First-principles data

Crystal  Symmetry  experiment  Method  Mean atomic volume [Å^3/atom]
C₁₀H₉I₃N₂  P1̄, #2  volume 14.05 Å³/atom (100 K, diffraction)  r2SCAN+rVV10  13.7